DFT results

Task: estimate the PBE result for fct iron platinum ((001)-plane biaxial strain: +1%, cell clamped out of plane).
Answer: calculated band gap 0.0 eV

Q: What does LDA (VWN) give for tetragonal PbHfO$_{2}$S [#123]?
A: The calculated band gap is 1.3 eV.

Task: estimate the r2SCAN result for delta-hafnium nitride (under biaxial strain of -2.4% in the (001) plane).
Answer: calculated band gap 0.0 eV
As measured, unstrained HfN (Fm-3m) has a band gap of 0 eV (a metal, no gap).

Task: estimate the HSE06 result for trigonal ZrSSe [#156].
Answer: calculated band gap 1.1 eV
When ZrSSe (P-3m1) is measured, the band gap is 1.46 eV (single crystal, n-type, approximate).

Task: estimate the LDA result for K2TaNbO6 [P4mm].
Answer: calculated band gap 1.4 eV
In experiments on KTa0.5Nb0.5O3 (alloy), the band gap is 3.6 eV.

Q: What does GW (G0W0@PBE) give for SnGe3S2Se2 [Pm]?
A: The calculated band gap is 1.2 eV.

Task: estimate the LDA result for Al$_{2}$GaInN$_{4}$ [Cm, no. 8] (under uniaxial strain of -2.4% in the [010] direction).
Answer: calculated band gap 1.8 eV

Task: estimate the GW (G0W0@PBE) result for Ga3PAs2 [Cc].
Answer: calculated band gap 1.8 eV

Task: estimate the PBE0@PBE result for a freestanding sheet of PbZnSe$_{2}$ (+4.5% equibiaxial in-plane strain).
Answer: calculated band gap 1.6 eV

Q: What does PBE give for NbMn$_{2}$ Laves phase (-1.5% [11-20] uniaxial strain)?
A: The calculated band gap is 0.0 eV.

Q: What does PBE0@PBE give for orthorhombic gold(III) sulfide (Au$_{2}$S$_{3}$) [#43] (remark: doubtful: the step to a band edge, which was taken from another method's bands, may not hold here)?
A: The calculated band gap is 1.4 eV.

Task: estimate the HSE06 result for PbFCl-type BaFBr.
Answer: calculated band gap 6.0 eV
Experimentally, it has a band gap of 8.3 eV (excitation spectrum threshold).

Task: estimate the r2SCAN result for cubic V$_{2}$WMo [#225].
Answer: calculated band gap 0.0 eV

Q: What does PBEsol give for Ti2NbVSi4 [Pmmm]?
A: The calculated band gap is 0.0 eV.

Task: estimate the LDA result for wurtzite zinc telluride.
Answer: calculated band gap 1.3 eV
Experiment gives ZnTe (P63mc) a band gap of 2.3 eV (nanostructure, micro-photoluminescence of single nanowires at room temperature).

Q: What does GW (G0W0@PBE) give for trigonal lanthanum yttrium oxide (LaYO$_{3}$) [#156] (under biaxial strain of +4.5% in the (10-10) plane)?
A: The calculated band gap is 5.7 eV.

Q: What does HSE06 give for trigonal Hg$_{2}$PCl [#156] (in the Cd$_{2}$PCl lattice)?
A: The calculated band gap is 0.0 eV.

Q: What does optB88-vdW give for hexagonal zirconium tribromide (ZrBr$_{3}$) [#193] (under biaxial strain of +2.4% in the (11-20) plane)?
A: The calculated band gap is 0.0 eV.

Task: estimate the PBEsol result for cubic potassium iodide (KI) [#221] (under biaxial strain of +2.4% in the (110) plane).
Answer: calculated band gap 3.2 eV
Measurements on unstrained KI (rocksalt, Fm-3m) find a band gap of 6.0 eV.

Q: What does rev-vdW-DF2 give for orthorhombic MoSeO$_{6}$ [#31] (in the MoTeO$_{6}$ lattice)?
A: The calculated band gap is 0.0 eV.

Task: estimate the PBE result for Tl3BiSbCl9 [P3m1].
Answer: calculated band gap 2.6 eV

Task: estimate the HSE06 result for Cs2PbSnICl5 [Pmmm].
Answer: calculated band gap 1.9 eV

Task: estimate the optB86b-vdW result for Pb2BiNbO6 [Amm2] (-2% biaxial strain in the (010) plane).
Answer: calculated band gap 1.8 eV

Q: What does GW (G0W0@PBEsol) give for cubic perovskite strontium titanate (in the BaTiO$_{3}$ lattice)?
A: The calculated band gap is 3.2 eV.
Experiment gives unstrained SrTiO3 (Pm-3m) a band gap of 3.2 eV (bulk).